{"formula": "trigonal CsRb₂At₃", "sg": "P3̄m1", "case": "(0001)-plane biaxial strain: +1%", "xc": "HSE", "calculated bandgap [eV]": 3.9}
{"formula": "tetragonal Ba₂CuAuO₄", "sg": "P4/mmm", "case": "(100) in-plane biaxial strain of -3%, no out-of-plane cell relaxation", "xc": "PBEsol+D3(BJ)", "calculated bandgap [eV]": 0.0}
{"formula": "monoclinic Cu₂CdGeSTe₃", "sg": "Cm", "xc": "BEEF-vdW", "calculated bandgap [eV]": 0.0}
{"formula": "monoclinic MoAlOCl₄", "sg": "C2/m", "xc": "r²SCAN+rVV10", "calculated bandgap [eV]": 0.0}
{"formula": "tetragonal Au₈Sn", "sg": "I4/mmm", "xc": "GGA-PBEsol", "calculated bandgap [eV]": 0.0}
{"formula": "monoclinic VTiTaC₃", "sg": "C2", "xc": "GGA-PBEsol", "remark": "doubtful: it relaxed to a cell whose proportions differ from the given one's by over 8%", "calculated bandgap [eV]": 0.0}
{"formula": "rocksalt CdS", "sg": "Fm3̄m", "case": "(001)-plane biaxial strain: +1%", "experiment": "unstrained CdS (P63mc): band gap = 2.4 eV (295 K)", "xc": "HSE", "calculated bandgap [eV]": 0.9}
{"formula": "CoTeI", "sg": "Pmmn", "case": "+1.6% uniaxial strain along [100]", "xc": "rVV10", "calculated bandgap [eV]": 0.0}
{"formula": "orthorhombic SiS₂", "case": "[100] axis strained uniaxially by +3%", "xc": "DD-RSH-CAM", "calculated bandgap [eV]": 5.2}
{"formula": "cubic SiC₂N₄", "sg": "Pn3̄m", "xc": "HSE", "calculated bandgap [eV]": 5.6}
{"formula": "rock-salt RbH", "sg": "Fm-3m", "experiment": "band gap = 4.91 eV (powder, optical transmission)", "xc": "HSE", "calculated bandgap [eV]": 3.9}
{"formula": "orthorhombic K₂GeAs₂", "sg": "Ibam", "xc": "rSCAN", "calculated bandgap [eV]": 1.1}
{"formula": "tetragonal Y₂NiN₂", "sg": "I4/mmm", "xc": "HSE", "calculated bandgap [eV]": 0.0}
{"formula": "tetragonal GeSi₃", "sg": "P4̄m2", "case": "(001)-plane biaxial strain: -1.5%", "xc": "HSE", "calculated bandgap [eV]": 0.8}
{"formula": "ScYO2", "sg": "R-3m", "case": "on the lattice of LaYO2", "xc": "HISS", "calculated bandgap [eV]": 0.0}
{"formula": "orthorhombic AuInSTe", "sg": "I2₁2₁2₁", "xc": "GGA-PBEsol", "calculated bandgap [eV]": 0.0}
{"formula": "Ba2CoAgC", "sg": "P4/mmm", "case": "at 3 GPa", "xc": "GGA-PBEsol", "calculated bandgap [eV]": 0.0}
{"formula": "trigonal BeZnS₂", "sg": "P3m1", "case": "[11̄00] axis strained uniaxially by -1%", "xc": "PBEsol0", "calculated bandgap [eV]": 4.7}
{"formula": "trigonal TiSn₃S₄Se₄", "sg": "P3m1", "xc": "DD-r²SCANH", "calculated bandgap [eV]": 1.0}
{"formula": "LaCu2Hg2", "sg": "Fmmm", "xc": "HSE", "calculated bandgap [eV]": 0.0}
{"formula": "NiRhPt4Al6", "sg": "I4/mmm", "xc": "HISS", "calculated bandgap [eV]": 0.0}
{"formula": "cubic AuGeSb", "sg": "P2₁3", "xc": "HSE", "calculated bandgap [eV]": 0.0}
{"formula": "tetragonal Pd₂AuZn₃", "sg": "P4/mmm", "case": "at p = 10 GPa", "xc": "HSE", "calculated bandgap [eV]": 0.0}
{"formula": "orthorhombic Zn₂SbN₃", "sg": "Cmc2₁", "case": "in the Zn₂PN₃ lattice", "experiment": "Zn2SbN3 (alloy, P63mc): band gap = 1.55 eV (film, 4.25 K, near-band-edge photoluminescence)", "xc": "HSE", "calculated bandgap [eV]": 2.2}